First-principles data

* anti-CdI2-type silver subfluoride, Au atom occupying an Ag lattice site, substitution level 1/18: DFT-r2SCAN unit-cell parameter a 2.996 angstrom, unit-cell parameter c 5.743 angstrom, mean distance between the dopant and its 3 nearest neighbours 2.726 angstrom, per-atom volume change ΔV/V0 0.410 %
* Na2Li2TeSe(11-20) slab (R3m, #160), thickness t = 7.1 Å: DFT-PBE electron affinity χ 2.06 eV
* MoSeTe (Pm, #6), nanosheet, 2 monolayers: PBE+D3(BJ) (remark: doubtful) VBM depth below vacuum 4.89 eV
* baddeleyite titanium dioxide(001) slab, thickness t = 10.0 Å: DFT (LDA) electron affinity χ 5.35 eV; vs measured: TiO2 (phase not stated): electron affinity 3.9 eV
* Mg6CuSb (Amm2), Cd substituting for Mg (next to 2 Cu and 10 Mg), 4.17% Cd: DFT-PBEsol N(E) within ~0.4 eV of EF 0.344 states/eV per atom
* W2Mo(110) slab (Cmme, #67), thickness t = 6.4 Å: DFT (LDA) mean NN distance 2.592 angstrom, slab thickness d between the centres of the outermost atoms 4.848 angstrom, closest atom–atom distance 2.546 angstrom
* BaSrZrTiO6 (Pmmm, #47): revPBE atomic volume 14.0 Å³ per atom
* Bi (bismuth), thin film exposing the (11-20) face, t ≈ 12 Å, outermost Bi atoms replaced with In: DFT-PBE N(E) within ~0.2 eV of EF 0.575 states/eV per atom
* SnSiGe2(11-20) slab (R3m, #160), 6.3 Å thick hydrogen-passivated film: DFT-PBE electron affinity χ 3.54 eV
* CoPd(11-20) slab (P-6m2, #187), thickness t = 8.0 Å: DFT-PBEsol N(E) within ~0.2 eV of EF 1.223 states/eV per atom, near-EF spin polarization -75.18 %, max. atomic spin moment ms 2.017 Bohr magnetons
* Hf2Zr2S4Te3Se, nanosheet: PET-MAD-S 1.6 (machine-learned potential) mixing enthalpy ΔH_mix with respect to HfZrS2Se2 and HfZrS2Te2 in the same 2D structure -1.233 meV per atom
* Mg5CdO6 (C2/m): DFT-PBEsol unit-cell parameter a 15.87 angstrom, b 3.038 angstrom, unit-cell parameter c 5.287 angstrom
* delta′-dititanium nitride(001) slab (I4_1/amd, #141), thickness t = 8.9 Å: DFT (LDA) N(E) within ~0.2 eV of EF 0.547 states/eV per atom
* SnPtSe4 (P-3m1, #164): DFT (LDA) N(E) within ~0.4 eV of EF 0.231 states/eV per atom
* Ti2Ag (I4/mmm), (001) surface, 12.1 Å film: DFT-PBEsol E_vac − EF 3.97 eV
* Cu3Ni (Pm-3m, #221): DFT-PBEsol speed of sound (shear waves, polycrystal) 2.549 km/s, elastic Debye temperature θD 383.3 K
* GeSb2Se4 (R3m, #160), nanosheet, thickness 1 layer: rVV10 computed band-gap energy 0.00 eV
* ScAl3N4 (Pm-3m): PET-OMat-S (machine-learned potential) formation energy from the elements -1.29 eV/atom
* PdPtSi2 (Pmn2_1, #31): DFT-PBE atomic volume 15.2 Å³ per atom
* CdI2-type platinum dioxide, nanosheet, 3 monolayers: DFT (LDA) VBM depth below vacuum 7.19 eV
* Nb2CSn MAX phase (P63/mmc), neutral Sn vacancy, 32-atom cell, from the pure elements: r²SCAN+rVV10 (remark: doubtful: it includes the strain energy of another functional's geometry) defect formation enthalpy ΔHf 1.46 eV
* SrCaZn4P4 (C2/m): PET-OMat-S (machine-learned potential) bulk modulus 63 GPa
* CdTe (cadmium telluride), (110) face, thickness t = 9.3 Å: DFT-PBEsol VBM depth below vacuum 5.27 eV; vs measured: ionisation energy 5.8 eV ((110) face)
* InBr3 (indium(III) bromide) (C2/m, #12), nanosheet, thickness 1 layer: PBE+D3(BJ) effective mass of electrons 0.60 m_e